| Compound | Space group | System | Functional | Remark | Result | lab value |
|---|---|---|---|---|---|---|
| BiLu3O6 | R-3 | - | HSE06 hybrid DFT | - | calculated minimum direct band gap 3.826 eV | - |
| GaHg2NaS4 | I-42m | - | DFT (PBEsol) | - | calculated minimum direct band gap 0.794 eV | - |
| Na2Se3Si | Cmc2_1 | -0.5% biaxial strain in the (001) plane | M08-HX | - | calculated minimum direct band gap 5.377 eV | - |
| C10H12N2 | Cc | at 0.5 GPa | r²SCAN0 | - | calculated minimum direct band gap 4.756 eV | - |
| C3N6Y2 | C2/m | +1% uniaxial strain along [010] | r2SCAN meta-GGA | - | calculated minimum direct band gap 2.974 eV | - |
| N2OZr2 | I4/mmm | +3% biaxial strain in the (100) plane | DFT-LDA | - | calculated minimum direct band gap 1.811 eV | - |
| Ba2O6PbU | Fm-3m | - | optB88-vdW+U | - | calculated minimum direct band gap 2.270 eV | - |
| MoO8V2 | Cmm2 | - | DFT (PBEsol) | - | calculated minimum direct band gap 1.199 eV | - |
| GaAl5As6 | Pmm2 | +2.4% biaxial strain in the (001) plane, other dimensions held | HSE06@PBE | - | calculated minimum direct band gap 1.958 eV | - |
| BrCs2I5K4 | Amm2 | +3.6% shear strain between [001] and [010] | r2SCAN meta-GGA | - | calculated minimum direct band gap 4.407 eV | - |
| C4Te6 | P21/c | - | rVV10 | - | calculated minimum direct band gap 0.416 eV | - |
| Ag2BaSe2SiTe2 | Fmm2 | - | r2SCAN meta-GGA | - | calculated minimum direct band gap 0.960 eV | - |
| RbKCdO2 | I4mm | +1.5% biaxial strain in the (001) plane | HSE06 hybrid DFT | - | calculated minimum direct band gap 2.992 eV; median of the energy distribution of optical transitions 7.857 eV; energy difference ΔE with respect to the unstrained lattice 0.814 meV atom⁻¹; average in-plane stress (tensile positive) 0.552 GPa | - |
| Be2PbSn2Te5 | I4mm | - | GW (G₀W₀@HSE06) | doubtful | calculated minimum direct band gap 0.402 eV | - |
| CdO6Sr2U | Fm-3m | - | r²SCAN+SOC | - | calculated minimum direct band gap 1.620 eV | - |
| Ge5Sn2Te7 | R-3m | -1% uniaxial strain along [0001] | r2SCAN meta-GGA | doubtful: the gap is so narrow that the bands may be crossed or inverted | calculated minimum direct band gap 0.039 eV | - |
| Rn | P6_3/mmc | - | HSE06+D3 | - | calculated minimum direct band gap 6.065 eV; Hill-averaged shear modulus G_H 0.99 GPa; VRH-averaged elastic modulus E 2.50 GPa; energy relative to fcc -0.27 meV atom⁻¹; Poisson's ratio (Voigt–Reuss–Hill average) 0.262 | - |
| B2CaS4 | I4/m | - | RS-DDH | - | calculated minimum direct band gap 4.270 eV | - |
| BaBi2Ca4P2Sr | I4mm | - | DFT (PBEsol) | - | calculated minimum direct band gap 1.028 eV | - |
| As2SSe2 | C2/m | at 2 GPa | r²SCAN+D4 | - | calculated minimum direct band gap 0.860 eV | - |
| SbOBr | P4/nmm | on the lattice of AmOBr | rev-vdW-DF2+SOC | - | calculated minimum direct band gap 1.406 eV | - |
| C5H6N2O5 | P-1 | - | HSE06+D3 | - | calculated minimum direct band gap 3.837 eV | - |
| HLi2PS4 | P1 | -3% uniaxial strain along [100], other dimensions held | HSE06 hybrid DFT | - | calculated minimum direct band gap 3.798 eV; energy difference ΔE with respect to the unstrained lattice 2.429 meV atom⁻¹; uniaxial normal stress (compression negative) -1.229 GPa | - |
| monoclinic Cu2GeS3 | - | - | HSE06 hybrid DFT | - | calculated minimum direct band gap 1.441 eV | band gap 1.65 eV (powder, 295 K, quantum-efficiency edge) |